Task: estimate the DFT-PBE result for HfNb3Mo2C3 (space group P3m1).
Answer: V/N 13.9 Å3/atom

Q: What does DFT-PBEsol give for MgZn3O4 (space group Cm) (uniaxial [001] strain of +0.5%)?
A: The calculated min. direct gap is 1.224 eV.
When Mg0.25Zn0.75O (alloy, wurtzite, P63mc) is measured, the band gap is 3.8 eV (film, 300 K, optical absorption).

Task: estimate the PBE+D3(BJ) result for GaAs.
Answer: G_VRH 41.33 GPa, Hill-averaged Young's modulus 103.5 GPa, C11 107.2 GPa, C12 50.45 GPa and C44 53.17 GPa
Experiment gives GaAs (F-43m) a shear modulus of 46.6 GPa, a Young's modulus of 120.4 GPa (zincblende, isotropic polycrystal average), a C11 of 118.77 GPa (β-ZnS type, single crystal, 298 K), a C12 of 54 GPa (zincblende, 298 K) and a C44 of 59.4 GPa (zincblende, single crystal, pure).

Q: What does PW91 give for Fe3CoB4 (space group Pm)?
A: The magnetic moment is 0.41 μB per atom.

Q: What does DFT-PBEsol give for a nanosheet of AsSbSTe2 (-1.5% equibiaxial in-plane strain)?
A: The hole effective mass (harmonic mean over directions) is 0.198 m_0, the energy difference ΔE with respect to the unstrained lattice is 3.820 meV/atom and the average in-plane stress (tensile positive) is -1.503 N/m.

Q: What does MACE-MPA-0 (machine-learned potential) give for NbV (space group Cmmm)?
A: The V/N is 15.9 Å3/atom.

Q: What does rigid-ion Morse (force field) give for CaSnO3 (space group R3m) (8 GPa) (remark: doubtful)?
A: The V/N is 12.4 Å3/atom.
In experiments on CaSnO3 (Pm-3m) at ambient pressure, the volume is 10.97 Å³/atom (diffraction).

Q: What does DFT-PBEsol give for rock-salt AgCl (space group Fm-3m) (+3% biaxial strain in the (110) plane)?
A: The V/N is 20.5 Å3/atom.
Experimentally, unstrained AgCl (Fm-3m) has a volume of 21.33 Å³/atom (diffraction).

Q: What does DFT-PBEsol give for NaLaSeTe (space group R3m)?
A: The V/N is 30.6 Å3/atom.

Task: estimate the DFT-r2SCAN result for SnSi3C2Ge2 (space group Pm).
Answer: V/N 16.6 Å3/atom

Q: What does WC give for Y3TlZnP4 (space group P-43m) (-0.8% equibiaxial strain in (001))?
A: The energy difference ΔE with respect to the unstrained lattice is 0.677 meV/atom and the average in-plane stress (tensile positive) is -0.491 GPa.

Task: estimate the PBE+D3(BJ) result for Mo2SSe2Te (space group P3m1) (+1.5% equibiaxial strain in (0001)).
Answer: V/N 20.6 Å3/atom